Simulation summary

formula	space group	case	measured	functional	remark	result
ordered In0.75Ga0.25Te	-	2D sheet, at the lattice parameters of In3GaSe4	-	HSE06@PBE	-	calculated smallest direct gap 1.534 eV
In6GaSb7	R3m	-	-	PET-OMAD-S (machine-learned potential)	-	lowest optical phonon at the zone centre (negative if imaginary) 20.96 cm⁻¹
ordered MgS0.5Se0.5	P4/mmm	uniaxial strain ε = -0.75% along [110]	-	WC	-	hole mass (harmonic mean over directions) 0.410 m_e
In3Al2P5	Imm2	-	In3Al2P5 (alloy, P63mc): band gap = 2.23 eV (nanostructure, 300 K, photoluminescence)	PBEsol	-	calculated band gap 1.40 eV
CuAu-ordered Ga0.5Al0.5As	P-4m2	uniaxial strain ε = -3% along [100]	-	GFN1-xTB (tight binding)	-	energy relative to the unstrained cell 5.524 meV/atom; uniaxial stress, positive in tension -2.663 GPa
YScGaN3	Cm	(001) biaxial strain, ε_∥ = -3%, ε_⊥ = 0	-	PET-OMAD-S (machine-learned potential)	-	energy relative to the unstrained cell 29.79 meV/atom; mean in-plane stress, positive in tension -14.34 GPa
ZrGeSi4N8	Pm	-2.4% biaxial strain parallel to (001)	-	PBE0@PBE	-	calculated band gap 4.40 eV
ordered Sn0.5Ge0.125Si0.375	Pmm2	-	-	rSCAN	-	volume 27.6 Å³ per atom
Ag2In2SSe3	C2	uniaxial strain ε = -1.5% along [100]	-	LDA	-	volume 25.5 Å³ per atom
TiSi2C3	I-4m2	-1% biaxial strain in the (001) plane	-	PBE	-	lowest optical phonon at the zone centre (negative if imaginary) 208.6 cm⁻¹
HfZr	P-6m2	-	-	PBEsol	-	lowest optical phonon at the zone centre (negative if imaginary) 79.97 cm⁻¹
Ba3B2P4	P212121	-	-	PBEsol	-	volume 28.2 Å³ per atom
K2Sn2AsSb	P3m1	uniaxial strain ε = +2% along [1-100]	-	GW (G0W0 from PBE)	doubtful: the step to a band edge, which was taken from another method's bands, may not hold here	calculated smallest direct gap 0.411 eV
InScO3	P3m1	-	-	PBEsol	-	static dielectric constant 24.3
MgZnAsF	P3m1	at 6 GPa	-	PBEsol	-	lowest optical phonon at the zone centre (negative if imaginary) -119.1 cm⁻¹
tantalum phosphide (TaP)	P-6m2	(0001) biaxial strain, ε_∥ = +2.4%, ε_⊥ = 0	-	LDA	-	lowest optical phonon at the zone centre (negative if imaginary) 320.0 cm⁻¹
ordered Mg0.5Zn0.5O	Cm	ordered Cm structure with 56% unlike-atom pairs	-	MACE-MPA-0 (machine-learned potential)	-	formation energy -2.17 eV per atom
zirconium carbosulfide MAX phase	-	-	volume = 15.12 Å³/atom (diffraction)	PET-OMAD-S (machine-learned potential)	-	volume 15.0 Å³ per atom
alpha-Sn	Fd-3m	-	volume = 34.19 Å³/atom (diffraction)	BLYP	-	volume 40.0 Å³ per atom
Mg3Ag4In	R-3m	-	-	vdW-DF2	-	volume 20.6 Å³ per atom
PtFe	Pm-3m	-	-	r²SCAN	not the ground state	density of states within about 0.2 eV of the Fermi level 1.106 states/eV per atom; mean Fermi velocity 3.711 10⁵ m/s; spin polarisation near the Fermi level -72.58 %; elastic constant C11 110.1 GPa; elastic constant C12 248.2 GPa; elastic constant C44 -38.56 GPa
K2AgRuF6	Fm-3m	-	-	LDA	-	magnetic moment 0.10 μB per atom
Sm2Co2Pd	Pmc21	-	-	PBE	-	volume 19.2 Å³ per atom
Sn2Pb7Si	R3m	-	-	SCAN	-	density of states within about 0.2 eV of the Fermi level 0.256 states/eV per atom